Computed values

Within DFT-r2SCAN, Ca1 Pd6 Ta1 (space group P4/mmm, no. 123) is found to have an a-axis length of 3.997 angstrom and a c lattice constant of 8.050 angstrom.
Bi1 Br1 Ca1 S2 (space group C2/m, no. 12) was studied in DFT-r2SCAN, where its cell volume per atom equals 27.6 A^3/atom.
Within HSE12, the (100) Ca2 Cl5 Rb1 surface (space group Immm, no. 71) (6.3 Å thin film) is found to have an electron affinity of 1.88 eV.
Within DFT-r2SCAN, the (11-20) Br2 Sr2 Te1 surface (space group P-3m1, no. 164) (7.1 Å thin film) is found to have a surface energy γ of 0.48 J/m2.
Within DFT-PBEsol, a neutral vacant Y site (site 1 of 3) in Sb6 Sc1 Y5 (space group C2/m, no. 12) (36-atom supercell, referenced to the pure elements) is found to have an E_form of 4.79 eV.
Within HISS, the (001) F1 O1 V1 surface (space group Pnma, no. 62) (10.3 Å thin film) is found to have an ionization potential of 6.78 eV.
A neutral vacant Ga site (site 3 of 5) in Ga12 Sc3 Zr1 (space group P4/mmm, no. 123) (32-atom host supercell) was studied in DFT-HSE06, where its near-Fermi-level density of states (DOS, window half-width ≈ 0.4 eV) equals 0.302 states/eV per atom.
Y incorporated on the La sublattice (next to 2 As, 1 Sb and 3 Te) in As1 La6 Sb2 Te3 (space group P-1, no. 2) (1/18 substitution) was studied in DFT-PBEsol, where its near-Fermi-level density of states (DOS, window half-width ≈ 0.4 eV) equals 0.443 states/eV per atom.
Within rVV10, a sheet of NiI3 (space group R-3) (1 layer) (remark: doubtful: the cells may differ in a second way, such as a distortion that only some of them made, so their differences needn't come from the stated change) is found to have a near-Fermi-level density of states (DOS, window half-width ≈ 0.2 eV) of 0.941 states/eV per atom.
the (100) Ca2 Ir1 La1 surface (space group Pnma, no. 62) (11.3 Å thin film) was studied in DFT-HSE06 (remark: doubtful: it includes the strain energy of another functional's geometry), where its surface energy γ equals 0.83 J/m2.
A neutral Sb vacancy in Sn3Sb2As (space group I4/mmm) (30-atom cell, from the pure elements) was studied in DFT-r2SCAN, where its E_form equals 0.86 eV.
Within rMS-RPBEl, Np1 S1 (space group Fm-3m, no. 225) is found to have a near-Fermi-level density of states (DOS, window half-width ≈ 0.4 eV) of 2.808 states/eV per atom, a near-EF spin polarization of 80.75 % and a maximum local spin moment of 3.771 Bohr magnetons. As measured, it has an ordered moment of 0.9 μB (for Np).
Within DFT-HSE06, a neutral native Ag interstitial in Ag1 As4 Ca2 Pd3 (space group P-4m2, no. 115) (40-atom supercell, referenced to the pure elements) (remark: doubtful: it includes the strain energy of another functional's geometry) is found to have an E_form of 1.62 eV.
Within DFT (LDA), a neutral Au vacancy (4-fold site) in Ba2Au3Sn4Ge (space group P-4m2) (30-atom cell, from the pure elements) (remark: doubtful: it includes the strain energy of another functional's geometry) is found to have an E_form of 1.21 eV.
Br6 Li1 Rb2 Rh1 (space group P-3m1, no. 164) was studied in DFT-PBEsol, where its minimum optical phonon frequency ω_min at the Γ point (imaginary modes negative) equals 25.39 cm^-1.
Within DFT-HSE06, Bi2SOTe (space group I-4m2) is found to have a calculated energy gap of 0.36 eV.